Calculated properties

rutile-type O₂Si, Ag_Si center, 1 in every 8 substituted by DFT (LDA) (remark: doubtful) → net spin magnetization integrated over the cell 0.500 μB, maximum spin magnetic moment on a single atom 0.190 μB
Ta2Rh2TeS7, sheet by DFT-PBE (remark: doubtful) → VBM depth below vacuum 5.37 eV
Na₂Se in I4/mmm by DFT-PBE → cell volume per atom 26.7 Å³ per atom [measured: Na2Se (Fm-3m): volume 26.31 Å³/atom (diffraction)]
In2PSb in R3m, (11-20) surface, 6.5 Å film by DFT-PBEsol → avg. NN distance rNN 2.609 angstrom, slab thickness between the outermost nuclei 5.206 angstrom, minimum interatomic distance 2.514 angstrom